[PET-OMat-S (machine-learned potential)] orthorhombic Ni3 O5 Sr2 (space group #65): volume = 13.4 Å³/atom
[r2SCAN+D3(BJ)] tetragonal Nb1 Se1 Ta1 (space group #107): volume = 18.6 Å³/atom
[GGA-PBEsol] tetragonal Al5 Co1 Ir4 (space group #123), +1.2% biaxial strain parallel to (001): volume = 13.2 Å³/atom
[GGA-PBEsol] orthorhombic Cd1 Pb2 Se4 Zn1 (space group #47): volume = 24.6 Å³/atom
[r²SCAN] triclinic Co3 Ge3 Ni1 Si1 Ti2 (space group #1), -1% uniaxial strain parallel to [100]: volume = 13.4 Å³/atom
[MACE-MPA-0 (machine-learned potential)] orthorhombic O4 P1 Rb2 Tl1 (space group #44): volume = 20.0 Å³/atom
[GGA-PBEsol] monoclinic Hg3 Se4 Te2 Zn3 (space group #8): volume = 27.4 Å³/atom
[PET-MAD-S 1.6 (machine-learned potential)] hexagonal Mo1 P2 V1 (space group #194): volume = 13.8 Å³/atom
[DFT-LDA] cubic Co4 Hf1 In4 Pt4 Zr3 (space group #215), parallel spin configuration: volume = 15.9 Å³/atom
[GGA-PBEsol] hexagonal As2 Cr1 Zr6 (space group #189), pressure: 15 GPa: volume = 17.2 Å³/atom
[GGA-PBEsol] monoclinic ordered Sr0.2Ca0.8O (space group #12): volume = 14.3 Å³/atom
[r²SCAN] Mg3Pd4Al2 (space group P-3m1): volume = 15.4 Å³/atom
[rev-vdW-DF2] monoclinic S (sulfur) (space group #14), -2.4% biaxial strain parallel to (100): volume = 23.4 Å³/atom; vs expt.: unstrained S (P21/c): volume 24.30 Å³/atom (diffraction)
[GFN1-xTB (tight binding)] rhombohedral B1 Ga3 In1 P5 (space group #160), -1.5% biaxial strain parallel to (11-20): volume = 20.6 Å³/atom
[MACE-MPA-0 (machine-learned potential)] monoclinic ordered PtSi0.25Ge0.75 (space group #6), -2% biaxial strain parallel to (100): volume = 16.1 Å³/atom
[r²SCAN] AuAgPd2In2 (space group P3m1), +2% biaxial strain in the (0001) plane: volume = 18.0 Å³/atom